Simulation summary

Formula & Symmetry & Case & Method & Result & experiment \\
\hline
Cu2InAlO4 & P-3m1 & - & DFT-PBE & single-crystal elastic constant C33 407.4 GPa; single-crystal elastic constant C44 25.45 GPa; ν (Hill average) 0.349; polycrystalline P-wave velocity 5.944 km/s; isotropic aggregate V$_S$ 2.864 km/s; Debye temperature Θ$_D$ from the average sound velocity 416.2 K & - \\
BBiO$_4$ & I$\bar{4}$ & - & DFT-PBEsol & single-crystal elastic constant C33 28.14 GPa; single-crystal elastic constant C44 15.06 GPa; ν (Hill average) 0.315; polycrystalline P-wave velocity 2.765 km/s; isotropic aggregate V$_S$ 1.436 km/s; Debye temperature Θ$_D$ from the average sound velocity 199.7 K & - \\
PbSiGe2 & P-4m2 & - & DFT-PBEsol & single-crystal elastic constant C33 85.33 GPa; single-crystal elastic constant C44 37.04 GPa & - \\
Cd$_3$Se$_2$Te & P$\bar{3}$m1 & - & PBE+D3(BJ) & single-crystal elastic constant C33 92.71 GPa; single-crystal elastic constant C44 35.28 GPa & - \\
GeSi$_3$ & P$\bar{4}$m2 & - & LAK & single-crystal elastic constant C33 161.9 GPa; single-crystal elastic constant C44 83.16 GPa & - \\
CaZrO2Se & P4/mmm & - & DFT-PBE & single-crystal elastic constant C33 139.1 GPa; single-crystal elastic constant C44 29.06 GPa; ν (Hill average) 0.263; polycrystalline P-wave velocity 6.449 km/s; isotropic aggregate V$_S$ 3.660 km/s; Debye temperature Θ$_D$ from the average sound velocity 455.0 K & - \\
NbN (niobium nitride) & I4$_1$md & - & DFT-PBE & single-crystal elastic constant C33 608.5 GPa; single-crystal elastic constant C44 209.8 GPa; ν (Hill average) 0.203; polycrystalline P-wave velocity 8.766 km/s; isotropic aggregate V$_S$ 5.352 km/s; Debye temperature Θ$_D$ from the average sound velocity 792.3 K & NbN (hexagonal epsilon-NbN, P63/mmc): Poisson's ratio = 0.272 (ceramic, 300 K, ultrasonic interferometry), longitudinal speed of sound = 8.77 km/s (ceramic, 300 K, ultrasonic interferometry), transverse speed of sound = 4.91 km/s (ceramic, 300 K, ultrasonic interferometry), Debye temperature = 738 K (ceramic, 300 K, from elastic constants, ultrasonic interferometry) \\
1T-hafnium disulfide & - & - & DFT (LDA) & single-crystal elastic constant C33 50.57 GPa; single-crystal elastic constant C44 14.63 GPa & - \\
tetragonal BaO2 & I4/mmm & - & DFT (r2SCAN) & single-crystal elastic constant C33 141.7 GPa; single-crystal elastic constant C44 31.27 GPa; ν (Hill average) 0.280; polycrystalline P-wave velocity 4.809 km/s; isotropic aggregate V$_S$ 2.659 km/s; Debye temperature Θ$_D$ from the average sound velocity 345.8 K & - \\
Ru5Pt & P-6m2 & - & DFT-PBEsol & single-crystal elastic constant C33 609.5 GPa; single-crystal elastic constant C44 139.8 GPa; ν (Hill average) 0.282; polycrystalline P-wave velocity 6.286 km/s; isotropic aggregate V$_S$ 3.464 km/s; Debye temperature Θ$_D$ from the average sound velocity 481.4 K & - \\
Pb3SSeTe & P3m1 & - & r2SCAN+rVV10 & single-crystal elastic constant C33 74.14 GPa; single-crystal elastic constant C44 47.14 GPa; ν (Hill average) 0.262; polycrystalline P-wave velocity 3.383 km/s; isotropic aggregate V$_S$ 1.921 km/s; Debye temperature Θ$_D$ from the average sound velocity 205.5 K & - \\
Sc$_2$GaAlO$_6$ & R3 & - & DFT-PBEsol & single-crystal elastic constant C33 252.7 GPa; single-crystal elastic constant C44 84.79 GPa; ν (Hill average) 0.300; polycrystalline P-wave velocity 8.152 km/s; isotropic aggregate V$_S$ 4.361 km/s; Debye temperature Θ$_D$ from the average sound velocity 668.6 K & - \\
Cs$_2$Te (cesium telluride) & P6$_3$/mmc & - & DFT-PBEsol & single-crystal elastic constant C33 20.83 GPa; single-crystal elastic constant C44 7.10 GPa & - \\
Ti$_3$Al$_3$C$_5$ & P6$_3$/mmc & - & DFT-PBEsol & single-crystal elastic constant C33 359.0 GPa; single-crystal elastic constant C44 173.1 GPa; ν (Hill average) 0.206; polycrystalline P-wave velocity 10.12 km/s; isotropic aggregate V$_S$ 6.158 km/s; Debye temperature Θ$_D$ from the average sound velocity 924.7 K & - \\
2H-tin disulfide & - & - & PBE+D3(BJ) & single-crystal elastic constant C33 30.09 GPa; single-crystal elastic constant C44 11.24 GPa; ν (Hill average) 0.232 & C33 = 39 GPa (2H (also labelled 1T), trigonal berndtite, single crystal, 295 K, rho*v_L^2 from time-domain Brillouin scattering velocity) \\
ReSSe & P$\bar{6}$m2 & - & PBE+D3(BJ) & single-crystal elastic constant C33 73.06 GPa; single-crystal elastic constant C44 25.44 GPa & - \\
hexagonal close-packed rhodium & - & - & DFT (r2SCAN) & single-crystal elastic constant C33 477.5 GPa; single-crystal elastic constant C44 76.92 GPa; ν (Hill average) 0.327; polycrystalline P-wave velocity 5.892 km/s; isotropic aggregate V$_S$ 2.989 km/s; Debye temperature Θ$_D$ from the average sound velocity 415.6 K & Rh (Fm-3m): longitudinal speed of sound = 6 km/s (polycrystal), transverse speed of sound = 3470 m/s; Rh (fcc, Fm-3m): Poisson's ratio = 0.26 (293 K), Debye temperature = 480 K \\
Mg$_2$SSe & P$\bar{4}$m2 & - & DFT-PBEsol & single-crystal elastic constant C33 63.73 GPa; single-crystal elastic constant C44 24.34 GPa; ν (Hill average) 0.359; polycrystalline P-wave velocity 5.231 km/s; isotropic aggregate V$_S$ 2.450 km/s; Debye temperature Θ$_D$ from the average sound velocity 283.5 K & - \\
tetragonal PbS$_{4}$Si & P$\bar{4}$m2, #115 & - & DFT (LDA) & single-crystal elastic constant C33 33.03 GPa; single-crystal elastic constant C44 10.87 GPa; ν (Hill average) 0.311 & - \\
Cu$_2$InGaO$_4$ & P$\bar{6}$m2 & - & r2SCAN+D4 & single-crystal elastic constant C33 438.3 GPa; single-crystal elastic constant C44 23.45 GPa & - \\
GeSi$_5$ & P3m1 & - & DFT-PBE & single-crystal elastic constant C33 181.1 GPa; single-crystal elastic constant C44 54.94 GPa & - \\
BaPbF$_6$ (barium hexafluoroplumbate) & R$\bar{3}$m & - & WC & single-crystal elastic constant C33 128.4 GPa; single-crystal elastic constant C44 15.96 GPa; ν (Hill average) 0.330; polycrystalline P-wave velocity 3.726 km/s; isotropic aggregate V$_S$ 1.876 km/s; Debye temperature Θ$_D$ from the average sound velocity 249.5 K & - \\
Be2PI & P3m1 & on the lattice of Be2AsI & PBE+D3(BJ) & single-crystal elastic constant C33 28.76 GPa; single-crystal elastic constant C44 9.57 GPa; ν (Hill average) 0.184; polycrystalline P-wave velocity 4.085 km/s; isotropic aggregate V$_S$ 2.542 km/s; Debye temperature Θ$_D$ from the average sound velocity 302.1 K & - \\
3R-tungsten diselenide & R3m & - & rVV10 & single-crystal elastic constant C33 51.46 GPa; single-crystal elastic constant C44 13.73 GPa & - \\